DFT results

Formula & Space group & Case & Functional & Mean atomic volume [Å³ per atom] & measured \\
\hline
TiHfSrBaO6 & Pmmm, no. 47 & [001] axis strained uniaxially by +1.5% & GGA-PBE & 13.8 & - \\
V4Cr3CaO12 & P-1, no. 2 & - & PBE+U & 10.6 & - \\
hexagonal dichromium nitride & - & +0.75% (0001) biaxial strain & PET-OMAD-S (machine-learned potential) & 9.3 & unstrained Cr2N (P-31m): volume 9.97 Å³/atom (diffraction) \\
LaAlO3 & Imma & - & PET-MAD-S 1.6 (machine-learned potential) & 10.8 & LaAlO3 (Pm-3m): volume 11.08 Å³/atom (diffraction) \\
Ni2Pt2SiGe3 & Pm, no. 6 & -1.5% (001) biaxial strain & GGA-PBE & 14.9 & - \\
tantalum dioxyfluoride & P4_2/mmc, no. 131 & +1.5% (001) biaxial strain & GGA-PBE & 15.8 & - \\
Ti2PbCaO6 & P4mm, no. 99 & pressurized to 7.5 GPa & MACE-MPA-0 (machine-learned potential) & 11.8 & - \\
PtIrGe2 & Pmn2_1, no. 31 & -0.8% (001) biaxial strain & PET-OMat-S (machine-learned potential) & 16.2 & - \\
Pb2TiSnO6 & P4mm & -2.4% uniaxial strain along [001] & DFT-LDA & 12.6 & - \\
Al2IrLi & Fm-3m, no. 225 & - & rSCAN & 13.5 & volume 13.54 Å³/atom (diffraction) \\
LaAg2AlO4 & C2/m & at 10 GPa & GGA-PBEsol & 13.5 & - \\
In3P2As & I-4m2, no. 119 & -0.8% (100) biaxial strain & r2SCAN meta-GGA & 26.4 & - \\